Calculated properties

Au2Ta in P6/mmm, #191 by PET-OMAD-S (machine-learned potential) -> atomic volume 16.7 Å³ per atom
Zn3PbS3Te in P3m1, #156 by r2SCAN+rVV10 -> atomic volume 24.7 Å³ per atom
Ni2ZrB2 in I4/mmm, #139 by HSE12s -> atomic volume 10.2 Å³ per atom
Pd2NiTi3Ge3 in Amm2, #38, uniaxial [100] strain of +4.5% by r²SCAN -> atomic volume 15.2 Å³ per atom
Ti5Ag in P-6m2, #187 by r2SCAN-L -> atomic volume 17.3 Å³ per atom
SnPt2Sc in P4/mmm, #123 by PBEsol -> atomic volume 17.5 Å³ per atom [lab value: SnPt2Sc (Fm-3m): volume 17.28 Å³/atom (diffraction)]
Na4Se3S in P3m1, #156 by PET-OMat-S (machine-learned potential) -> atomic volume 25.2 Å³ per atom
Li2O in Pnma, +0.5% uniaxial strain along [010] by rigid-ion Morse (force field) -> atomic volume 7.8 Å³ per atom [lab value: unstrained Li2O (Fm-3m): volume 8.19 Å³/atom (diffraction)]
CdCa2IBr5 in Cm, #8 by HSE06+D3(BJ) -> atomic volume 31.2 Å³ per atom
NaICl in P1, #1 by HSE06 -> atomic volume 34.1 Å³ per atom
Zn3CdAs4P4 in P1 by PBEsol -> atomic volume 20.2 Å³ per atom
AuPtBa2 in Amm2, #38 by PBEsol -> atomic volume 29.9 Å³ per atom
Mg4Hg2Se4TeS in Cm by HSE06 -> atomic volume 27.8 Å³ per atom
Ni5Mn in Cmmm, #65 by HSE06 -> atomic volume 11.6 Å³ per atom
WZrSSe3 in P3m1, #156 by r2SCAN+rVV10 -> atomic volume 22.2 Å³ per atom
MgNiO2 in I41/amd, -1% biaxial strain in the (001) plane by PBEsol (remark: not the ground state) -> atomic volume 9.0 Å³ per atom